DFT results

According to HSE06 hybrid DFT, PdAu in P$\bar{3}$m1 (superlattice period 3 + 3) has a calculated VBM–CBM gap of 0.00 eV. According to HSE06 hybrid DFT, CsKCAs2 in C2/m (2 + 2 superlattice) has a calculated VBM–CBM gap of 1.84 eV. According to LDA (VWN), Zr$_2$MoWSe$_8$ in Pm (superlattice period 1 + 1) has a calculated VBM–CBM gap of 0.00 eV. At the TASK level, GeIBr in P-3m1 (4 + 4 superlattice) shows a calculated VBM–CBM gap of 2.45 eV. At the M06 level, wurtzite GeC in P6$_3$mc shows a calculated VBM–CBM gap of 4.04 eV. At the LC-ωPBE+SOC level, Pb$_4$Cd$_2$Se$_3$S$_3$ in Pmmn (superlattice period 2 + 2) shows a calculated VBM–CBM gap of 4.67 eV. At the HISS level, delafossite AgScO$_2$ shows a calculated VBM–CBM gap of 4.31 eV. Experiment gives it an optical gap of 3.8 eV (powder, diffuse reflectance). According to HSE06 hybrid DFT, BaSrMg$_2$P$_2$H$_2$ in P3m1 (superlattice period 2 + 2) has a calculated VBM–CBM gap of 2.39 eV. According to r²SCAN+rVV10, HfTaTeSSe2 in Pm (2 + 2 superlattice) has a calculated VBM–CBM gap of 0.00 eV. At the HSEsol level, SrCaIr$_2$O$_6$ in C2/m (superlattice period 2 + 2) shows a calculated VBM–CBM gap of 0.00 eV. According to r2SCAN meta-GGA, PbHfO$_3$ in Amm2 has a calculated VBM–CBM gap of 3.12 eV. When PbHfO3 (perovskite, Pbam) is measured, the band gap is 3.4 eV (optical measurement). According to HSE06+D3, a 2D sheet of Sb$_2$S$_2$Te (bilayer, parallel stacking, S over Sb) has a calculated VBM–CBM gap of 1.47 eV. At the GLLB-SC level, wurtzite CdS in P63mc shows a calculated VBM–CBM gap of 2.39 eV. Experimentally, CdS (P63mc) has a band gap of 2.41 eV. According to HSE06 hybrid DFT, MgIr2CoC in P4/mmm has a calculated VBM–CBM gap of 0.00 eV. According to rMGGAC, Ca$_2$SiGeO$_6$ in Fm$\bar{3}$m (superlattice period 1 + 1) has a calculated VBM–CBM gap of 3.49 eV. According to M11, Al$_2$Ga$_2$Se$_3$STe$_2$ in Cm (superlattice period 1 + 1) has a calculated VBM–CBM gap of 6.92 eV. According to DFT (PBEsol), WNi$_3$ in P4/mmm has a calculated VBM–CBM gap of 0.00 eV. At the HSE06+D3(BJ) level, Po$_3$AsP in P2/m (superlattice period 1 + 1) shows a calculated VBM–CBM gap of 0.00 eV. At the r2SCAN meta-GGA level, CuAgIn$_2$Te$_4$ in Pm (superlattice period 1 + 1) shows a calculated VBM–CBM gap of 0.00 eV. At the HSE06 hybrid DFT level, W3Sn in Pm-3n shows a calculated VBM–CBM gap of 0.00 eV. At the DFT (PBEsol) level, PrFeGe3 in I4mm shows a calculated VBM–CBM gap of 0.00 eV. According to HSE06 hybrid DFT, LiTaO$_2$ in P6$_3$/mmc has a calculated VBM–CBM gap of 2.73 eV. At the HSE06 hybrid DFT level, LaGaSe2 in Pmn21 shows a calculated VBM–CBM gap of 2.21 eV. According to M06-SX, ordered Mg$_{0.5}$Zn$_{0.5}$O in P3m1 (superlattice period 3 + 3) has a calculated VBM–CBM gap of 3.43 eV. In experiments on Mg0.5Zn0.5O (alloy, P63mc), the band gap is 4.5 eV (film).